Calculated properties

Formula; Space group; Method; Result; experimental value
Fe3Ge; Pm-3m; PBE; net magnetic moment μ 1.60 Bohr magnetons per atom; saturation moment per atom 1.65 μB (cubic L1_2 (ε1), 0 K)
AgInPo2; I-42d; HSE06; volume 37.5 Å^3/atom; -
Rb2TiF6; P-3m1; r2SCAN+rVV10; net magnetic moment μ 0.00 Bohr magnetons per atom; -
BaHgS2; Pmc21; r2SCAN+rVV10; computed electronic band gap 1.52 eV; -
ScBC3; Pbam; PBE; volume 8.9 Å^3/atom; -
Nd4As3H3; I-43d; r2SCAN+rVV10; "shear modulus 38.9 GPa; E 99.5 GPa"; -
In2Al3P5; I-4m2; r2SCAN+rVV10; volume 22.3 Å^3/atom; -
Ta4NiBe; I422; r2SCAN; net magnetic moment μ 0.00 Bohr magnetons per atom; -
AgBiS2; P3m1; r2SCAN+D4; volume 24.3 Å^3/atom; AgBiS2 (P-3m1): volume 22.79 Å³/atom (diffraction)
LiPrPb6; Fm-3m; r2SCAN; volume 29.1 Å^3/atom; -
CuFe2CrS5; Pnma; r2SCAN; E_f -0.66 eV atom⁻¹; -
BeCr2O4; Fd-3m; PBE; "ρ_calc 4.73 g cm⁻³; cohesive energy 5.65 eV atom⁻¹"; BeCr2O4 (Pnma): density 4420 kg/m³
BaCu8P4; I4/m; PBE; "ρ_calc 6.31 g cm⁻³; E_compound − E_competing phases -22 meV/atom; cohesive energy 3.69 eV atom⁻¹; DOS(E_F) 0.32 per eV per atom"; -
hexagonal BaTiO3; -; HSE06; "computed E_g (direct) 3.36 eV; ρ_calc 5.92 g cm⁻³"; "density 5.806 g/cm³ (hexagonal); BaTiO3 (tetragonal, P4mm): smallest direct gap 3.13 eV (single crystal, 298 K, from k^2 extrapolation, optical absorption edge)"
BaLu2ThO6; Pmn21; HSE06; "computed E_g (direct) 5.90 eV; ρ_calc 8.95 g cm⁻³; E_compound − E_competing phases 46 meV/atom"; -
KBaMnFeS4; C2; r2SCAN; "maximum atomic magnetic moment μ_max 3.62 μB; μ_0M_s 0.00 T; energetic preference for ferromagnetism over the lowest-lying alternative ordering -526.8 meV per magnetic atom"; -